Calculated properties

Formula, Symmetry, System, Theory, Remark, Result, observed
half-Heusler BiRhZr, -, ε_biax = +1% in the (001) plane, PBEsol, without LO-TO splitting, highest-frequency Γ mode without LO–TO splitting 193 cm^-1, -
C7Cr2Si2Ti3, "R3m, #160", -, SevenNet-l3i5 (machine-learned potential), -, B_0 179 GPa, -
Ba2LaO6Ta, "C2/m, #12", ε_biax = -2% in the (001) plane, r²SCAN+D3(BJ), -, ε_s 30.9, "unstrained Ba(La0.5Ta0.5)O3 (alloy): static permittivity 37 (ceramic, microwave frequency)"
Zn2SSe, P3m1, +0.75% uniaxial strain along [0001], Stillinger-Weber (force field), -, atomic volume 21.5 Å³ per atom, -
CoMn5Pt2, "I4/mmm, #139", -, MGGAC, -, "near-Fermi-level density of states (DOS, window half-width ≈ 0.4 eV) 0.642 states/eV per atom; spin polarisation of the electronic states near the Fermi level -19.09 %; maximum local spin moment 3.608 μB", -
GaLaPd, "Imm2, #44", -, r²SCAN-L, -, "near-Fermi-level density of states (DOS, window half-width ≈ 0.4 eV) 0.661 states/eV per atom", -
MgSb2Sr2, "Cmc2_1, #36", -, PBEsol, -, wavenumber of the lowest-lying optical phonon at the Brillouin zone centre (negative if imaginary) 58.74 cm^-1, -
Ca2PdSn, "P4/mmm, #123", -, HSE06, doubtful, "near-Fermi-level density of states (DOS, window half-width ≈ 0.2 eV) 0.319 states/eV per atom; ⟨v_F⟩ 7.343 10⁵ m/s", -
CuAgO2, Pmna, -, PBEsol, -, atomic volume 12.3 Å³ per atom, CuAgO2 (R-3m): volume 12.39 Å³/atom (diffraction)
B2GaP3, "Imm2, #44", -, LDA, -, m_e* 0.32 m0, -
TeZn, "P6_422, #181", ε_biax = -1.2% in the (11-20) plane, WC, -, atomic volume 24.6 Å³ per atom, unstrained TeZn (F-43m): volume 28.22 Å³/atom (diffraction)
Ag4GeSe6Si, "Cm, #8", fixed Ag4SiGeS6 cell, BLYP, -, "near-Fermi-level density of states (DOS, window half-width ≈ 0.4 eV) 0.092 states/eV per atom", -
Sr2CaSSe2, C2/c, -, revTPSS, -, calculated band gap E_g 2.25 eV, -
Mg2Cd3Se2Te3, Imm2, at 2 GPa, PBEsol+D3(BJ), -, calculated smallest direct gap 1.364 eV, -
CGaZr2, "R-3m, #166", -, PBEsol, -, formation enthalpy -0.80 eV per atom, -
CrPd2, "Fmmm, #69", -, r²SCAN, -, "near-Fermi-level density of states (DOS, window half-width ≈ 0.4 eV) 0.792 states/eV per atom; largest normal-mode wavenumber at the simulation cell's Brillouin-zone center 259.8 cm^-1; maximum local spin moment 3.243 μB", -
GeHfO8Si2, "Cmm2, #35", -, SevenNet-l3i5 (machine-learned potential), -, B_0 226 GPa, -
CaSnZn, "P6_3mc, #186", external pressure of 1 GPa, OFR2, -, "near-Fermi-level density of states (DOS, window half-width ≈ 0.2 eV) 0.095 states/eV per atom", -
ZnZr, "P-3m1, #164", -, r²SCAN, -, "near-Fermi-level density of states (DOS, window half-width ≈ 0.2 eV) 0.755 states/eV per atom; ⟨v_F⟩ 3.426 10⁵ m/s; direction-averaged Drude plasma frequency 4.068 eV; in-plane Drude plasma frequency 4.466 eV; bare c-axis plasma frequency ω_p,c 3.124 eV; orientationally averaged ρλ figure of merit 12.95 10⁻¹⁶ Ω m²", -
AlSn3Sr, "I4mm, #107", -, PBEsol, -, lattice constant a 5.285 Å; lattice parameter c 10.05 Å; density 5.573 g/cm3; nearest-neighbor distance averaged over all atoms 2.905 Å, -
AgInO4Sn, "I-4, #82", -, HSE06, -, atomic volume 18.7 Å³ per atom, -
hexagonal InGaO3, P63/mmc, +1.6% biaxial strain in the (11-20) plane, PBEsol, -, atomic volume 11.8 Å³ per atom, unstrained InGaO3 (P63/mmc): volume 11.42 Å³/atom (diffraction)
NbTi2Ru3, P4/mmm, -, r²SCAN, -, atomic volume 14.8 Å³ per atom, -
CdMgO3Zn, "Cm, #8", -, PBEsol, doubtful, "average high-frequency dielectric constant 4.903; direction-averaged lattice contribution to the thermal conductivity at 300 K 16.03 W m⁻¹ K⁻¹; κ_l,avg (300 K, no isotope scattering) 16.72 W m⁻¹ K⁻¹; static refractive index n(0) averaged over directions 2.214", -